formula  symmetry  system  functional  remark  calculated E_gap [eV]  measured
K2OsO2Br2Cl2  Fmmm  -  RS-DDH  -  4.74  -
PtRb2S2  Immm  -  DD-RSH-CAM  -  3.19  -
Cu2MgSeSnTe3  Cm  -  HSE06  -  0.94  -
LiO  P-6m2  12 GPa  PBEsol  -  1.61  LiO (P63/mmc) at ambient pressure: optical gap = 3.0 eV (powder, 295 K, UV/Vis diffuse reflectance)
MoO6W  R3m  6 GPa  TASK  -  2.68  -
TaNi6Sn  P4/mmm  +2% biaxial strain in the (110) plane, other dimensions held  PBEsol  -  0.00  -
Br3CsIn  Imm2  -  r2SCANh  -  3.69  -
Hg5S2Te4Zn  P3m1  lattice parameters set to Cd5ZnS2Te4 values  M11  -  3.57  -
V5Mo  P-3m1  +1.2% biaxial strain in the (0001) plane  HISS  doubtful: it relaxed to a cell whose proportions differ from the given one's by over 8%  0.00  -
LaMg2O6Ta  R-3  -  r2SCAN+rVV10  -  4.80  -
CdPb2Se2Te  Cm  -  PBEsol  -  0.20  -
AgIn2PSe2  I-4m2  -  HSE06  -  0.85  -
Ni2PdIn  P4/mmm  on the lattice of Ni2AuIn  HSE12s  -  0.00  -
Sc4Te3  R-3m  on the lattice of Sc4Se3  SCAN  -  0.00  -
FHOZn  Pnma  +3% shear, axes [100] and [010]  MN12-SX  -  4.58  unstrained FHOZn (Pna21): optical gap = 3.6 eV (298 K, direct transition assumed in Tauc analysis, UV-Vis Tauc plot)
Ni3Ta  P6_3/mmc  -  vdW-DF3-opt2  -  0.00  -
Al2B3P4Sb  R3m  -  optB88-vdW  -  0.60  -
GeLiOsTa  F-43m  -  PBE0  -  1.89  -
orthorhombic Se2Si  -  1 GPa  rev-vdW-DF2  doubtful: two programs disagree under rev-vdW-DF2  1.25  Se2Si (phase not stated) at ambient pressure: band gap = 2.4 eV
SiP  P63/mmc  -  HSE06+D3(BJ)  -  0.00  SiP (Cmc21): band gap = 1.71 eV
BaBi2Sr2  P-3m1  lattice parameters set to BaSr2Sb2 values  r2SCAN  doubtful: two programs disagree under PBEsol  1.43  -
Au2GaInSe4  I-42m  -  r2SCAN+SOC  -  0.00  -
CaHgI2  R-3m  +4.5% biaxial strain parallel to (11-20), zero out-of-plane strain  r2SCAN0  -  5.26  -
Ag4Pd4Pt  I4/mmm  under uniaxial strain of -2% in the [001] direction  r2SCAN  -  0.00  -